## hexagonal niobium sulfide NbS (No. 187)
r²SCAN results
formation enthalpy: -1.08 eV/atom

## Ga2AlNP2 (Imm2)
GGA-PBEsol results
lattice parameter a: 3.616 Å
cell parameter along the b axis: 3.666 Å
unit-cell parameter c: 15.02 Å

## tetragonal scandium titanium nitride ScTiN2 (No. 123), lead substituting for scandium, substitution level 1/8
GGA-PBEsol results
density of states within about 0.4 eV of the Fermi energy: 0.322 states/eV per atom

## tetragonal sodium lutetium oxide NaLuO2 (No. 141), (001)-oriented surface, 10.1 Å thick
MACE-MPA-0 (machine-learned potential) results
E_surf: 0.89 J m⁻²

## Pd5InP (P4/mmm), neutral P interstitial, 28-atom cell
GGA-PBE results
maximum change in position of a host atom: 0.103 Å

## CuPt-type In0.5Ga0.5P, neutral indium vacancy, +1.5% biaxial strain in the (0001) plane (cubic {111}), 28-atom supercell
GGA-PBE results
mean radial displacement of the defect's first coordination shell (positive outward): -0.211 Å
maximum change in position of a host atom: 0.320 Å

## orthorhombic titanium oxide TiO2 (No. 62)
GGA-PBE results
lattice parameter a: 5.983 Å
cell parameter along the b axis: 3.773 Å
unit-cell parameter c: 9.064 Å

## rock-salt CsF (Fm-3m)
PBE0 results
calculated Eg: 7.94 eV
lab value: band gap 9.9 eV

## hexagonal C2 N2 Nb3 Ti1 (No. 187)
PET-OMat-S (machine-learned potential) results
remark: without LO-TO splitting
highest Γ-point phonon frequency: 697 cm-1

## cubic C1 Si7 (No. 215)
r²SCAN results
remark: doubtful: it includes the strain energy of another functional's geometry
formation enthalpy: 0.18 eV/atom

## trigonal C2 Si1 W1 (No. 156), neutral carbon vacancy (next to 4 W), 32-atom simulation cell, with respect to the elemental phases
r²SCAN results
E_form: 0.03 eV

## Te8Se (C2), (100) surface, 3.7 Å film
DFT-LDA results
electron affinity (EA): 4.18 eV

## monoclinic As1 Nb2 P5 Ta3 V1 (No. 8)
GGA-PBE results
remark: doubtful: it includes the strain energy of another functional's geometry
energy of mixing ΔE_mix (reference states: Ta3Nb3AsP5 and Ta3V3AsP5, both in space group Cm): 0.870 meV/atom

## tetragonal niobium molybdenum nitride Nb3Mo3N4 (No. 99), carbon substituting for nitrogen (site 1 of 4), with 12.5% carbon
GGA-PBEsol results
lattice parameter a: 3.028 Å
unit-cell parameter c: 12.49 Å
average distance from the impurity site to the 6 nearest atoms: 2.162 Å
relative change in volume per atom: 0.575 %

## tetragonal ordered Si1.5Ge0.5C (No. 119)
GGA-PBEsol results
softest optical mode frequency at q = 0 (negative if unstable): 113.8 cm-1

## Si9Ge3N16 (P1), neutral N vacancy (site 7 of 16), 28-atom cell, from the pure elements
MACE-MPA-0 (machine-learned potential) results
E_form: 3.78 eV

## Tl2O (R-3m)
r2SCAN+rVV10 results
calculated Eg^dir: 0.888 eV

## monoclinic Bi1 Sb1 Te3 (No. 10), ultrathin sheet, 2-layer slab
PBE+D3 results
electron affinity (EA): 4.36 eV

## CoFe (Pm-3m), (110) surface, 4.0 Å film
GGA-PBEsol results
work function: 4.86 eV

## trigonal gallium indium arsenide Ga5InAs6 (No. 156), neutral indium on the gallium site (site 3 of 5), 36-atom supercell
HSE06+D3(BJ) results
calculated widest DOS gap near the Fermi level EF: 0.925 eV
calculated E_LUMO − E_HOMO: 0.925 eV

## hexagonal tantalum niobium nitride TaNb5N6 (No. 189)
GGA-PBE results
K0: 317 GPa

## monoclinic ordered Zr0.25Hf0.75N (No. 12)
r²SCAN results
remark: doubtful: it includes the strain energy of another functional's geometry
formation enthalpy: -1.99 eV/atom

## tetragonal Ba2 Cu2 La1 O8 Ta1 (No. 123), neutral hydrogen interstitial defect, 28-atom supercell
GGA-PBE results
density of states within about 0.4 eV of the Fermi energy: 0.169 states/eV per atom

## monoclinic Ge2 N4 Si1 (No. 6)
optB88-vdW results
calculated Eg: 2.72 eV